First-principles data

Q: What does r2SCAN+rVV10 give for Mo3Ni2O8 [P63mc, no. 186]?
A: The calculated band gap is 1.19 eV.
When Mo3Ni2O8 (P63mc) is measured, the band gap is 1.7 eV (polar hexagonal A2Mo3O8 (kamiokite type), single crystal, optical transmittance).

Task: estimate the DD-r2SCANH with spin-orbit coupling result for copper barium tin sulfide [P3121, no. 152].
Answer: calculated band gap 1.59 eV
When it is measured, the band gap is 1.96 eV (powder).

Q: What does HSE give for IrSi2 [P4/mbm, no. 127]?
A: The calculated band gap is 0.00 eV.

Task: estimate the HSE result for ilmenite-type calcium metaplumbate [R-3, no. 148].
Answer: calculated band gap 2.83 eV

Task: estimate the HSE result for Ca3V12O32B [P1, no. 1].
Answer: calculated band gap 1.92 eV

Task: estimate the r2SCAN+rVV10 result for SnRb2Te4 [P-1, no. 2].
Answer: calculated band gap 1.13 eV

Q: What does HSE give for V3LaO9 [P63/m, no. 176]?
A: The calculated band gap is 4.50 eV.

Q: What does HSE give for IrF3 [R-3c]?
A: The calculated band gap is 3.31 eV.